Simulation summary

When galena (PbS) (Fm-3m) is calculated with DFT (LDA), the polycrystalline longitudinal sound velocity is 3.740 km s⁻¹, the transverse elastic wave velocity in the polycrystal is 2.088 km s⁻¹ and the Debye temperature from elastic wave velocities is 237.2 K. Experiment gives it a longitudinal speed of sound of 3460 m/s, or 3.46 km/s (NaCl type), a transverse speed of sound of 1840 m/s (cubic, 298 K) and a Debye temperature of 227 K (cubic, single crystal).

We ran DFT (r2SCAN) on NiCo2Si6 (I4/mmm) (uniaxial strain ε = -2% along [110]) and found that its mean density of states in a window of roughly ±0.2 eV centred on E_F is 0.238 states/eV per atom.

When PbSrCl4 (R-3m) is calculated with PET-MAD-S 1.6 (machine-learned potential), the G_H is 13.64 GPa, the Young's modulus (Voigt–Reuss–Hill average) is 36.84 GPa, the elastic stiffness coefficient c11 is 58.31 GPa, the elastic stiffness coefficient c12 is 29.77 GPa, the elastic stiffness coefficient c13 is 34.96 GPa and the elastic stiffness coefficient c33 is 52.67 GPa.

We ran DFT-PBEsol on TaLiO3 (R-3) (R3 ordering, 57% unlike pairs) (remark: doubtful: it includes the strain energy of another functional's geometry) and found that its formation energy from the elements is -2.56 eV/atom. When TaLiO3 (rhombohedral, R3c) is measured, the formation enthalpy is -1416 kJ/mol (powder, 298 K, oxide melt solution calorimetry with thermochemical cycle).

We ran GLLB-SC on Ge2SbAsTe5 (P3m1) and found that its average electron effective mass is 0.09 mₑ.

We ran DFT-PBE on MnWSb2 (P-3m1) (at 3 GPa) and found that its magnetization M is 0.78 μB/atom.

When KGeI3 (R3m) (fixed TlGeI3 cell) is calculated with mBJ, the hole effective mass m_h* harmonically averaged over directions is 0.201 mₑ.

When TaYO4 (P-4m2) is calculated with DFT-PBE (remark: doubtful: it includes the strain energy of another functional's geometry), the formation energy from the elements is -3.03 eV/atom. As measured, TaYO4 (M' monoclinic, P2/c) has a formation enthalpy of -2067 kJ/mol (powder, 298 K, oxide melt solution calorimetry with literature oxide enthalpies).